1. monoclinic PuSc2Cs3S6 (space group C2/m, #12): HSE06 theoretical energy band gap 2.2 eV
2. triclinic CsCuS2O8 (space group P-1, #2): HSE06 theoretical energy band gap 2.2 eV
3. orthorhombic Pt2Ni (space group Cmcm, #63): HSE06 theoretical energy band gap 0.0 eV
4. rhombohedral NiCuF2 (space group R-3m, #166): r²SCAN+U+rVV10 theoretical energy band gap 0.0 eV
5. monoclinic PtCuTeO6 (space group C2/c, #15): HSE06 theoretical energy band gap 2.5 eV
6. monoclinic CeSbBr6 (space group C2/m, #12): HSE06 theoretical energy band gap 3.2 eV
7. tetragonal HgKF (space group P4/nmm, #129): r²SCAN+rVV10 theoretical energy band gap 1.5 eV
8. rhombohedral NiCaLi2F6 (space group R3, #146): HSE06 theoretical energy band gap 6.6 eV
9. CoPSe (space group Pca21): HSE06 theoretical energy band gap 1.7 eV
10. monoclinic Cr4Cs2O13 (space group P2_1/c, #14): HSE06 theoretical energy band gap 3.2 eV
11. orthorhombic Ru5MoNb6 (space group Immm, #71): r2SCAN theoretical energy band gap 0.0 eV
12. tetragonal ZnMg3O4 (space group P4/mmm, #123): HSE06 theoretical energy band gap 4.5 eV
13. Sr8Ni3N8 (space group C2/m): r2SCAN theoretical energy band gap 0.3 eV
14. monoclinic CsC3N3Se3 (space group C2/c, #15): HSE06 theoretical energy band gap 2.3 eV
15. orthorhombic Sr2BrCl3 (space group Amm2, #38): r²SCAN+rVV10 theoretical energy band gap 5.4 eV
16. tetragonal gallium(III) phosphate (space group I-4, #82): r2SCAN theoretical energy band gap 5.6 eV [expt.: GaPO4 (P3121): band gap = 7.1 eV]